Computed values

Fe5Ni5Si6 (Amm2)
functional: PBEsol
K0: 202 GPa

Sc2RuAl (Fm-3m)
functional: r2SCAN
K0: 118 GPa

V6ZnIn (P4/mmm)
functional: r2SCAN
K0: 136 GPa

TiAs (P63/mmc), no spin
functional: r2SCAN
K0: 127 GPa

BaMg2O3 (Immm)
functional: r2SCAN
K0: 117 GPa

Na6Cd2O2(O2)3 (R3m)
functional: r2SCAN
K0: 65 GPa

ZrCrGe (Pnma)
functional: r2SCAN
K0: 122 GPa

Be2AlPN4 (Pnma)
functional: r2SCAN
K0: 212 GPa

Co16Ni8Au3 (P-3m1)
functional: r2SCAN
K0: 192 GPa

Ba3Sr2La10Al6Mo4O35 (Immm)
functional: r2SCAN
K0: 166 GPa

Mn3WN4 (Pmn2_1)
functional: r2SCAN
K0: 130 GPa

MgMoO3 (Cc)
functional: r2SCAN+U
K0: 189 GPa

SrNi4O8 (R-3m)
functional: r2SCAN+U
K0: 102 GPa

FeSi2O6 (C2/c)
functional: r2SCAN+U
K0: 41 GPa

Bi2Zn2Mn3In4Te8 (C2)
functional: r2SCAN+rVV10
K0: 36 GPa

CrTh2N4 (I4/mmm)
functional: PBEsol
K0: 247 GPa

MnVO3-I
functional: r2SCAN+U
K0: 166 GPa

MoFeSi (Cmcm)
functional: r2SCAN
K0: 238 GPa

Mn2RuAl2Ge (P4/mmm)
functional: r2SCAN
K0: 116 GPa

MnHfN (P2_1/m)
functional: r2SCAN
K0: 160 GPa

α-B2O3 (P3121)
functional: r2SCAN+rVV10
K0: 60 GPa
measured: B2O3 (Cmc21): bulk modulus = 169.9 GPa (XRD equation of state)

RbKBa5MgFe4W2O19 (P6_3mc)
functional: r2SCAN
K0: 108 GPa

Ba2SiAs4 (I-42d)
functional: r2SCAN+rVV10
K0: 48 GPa

V3Mn4Ga (Im-3m)
functional: r2SCAN
K0: 103 GPa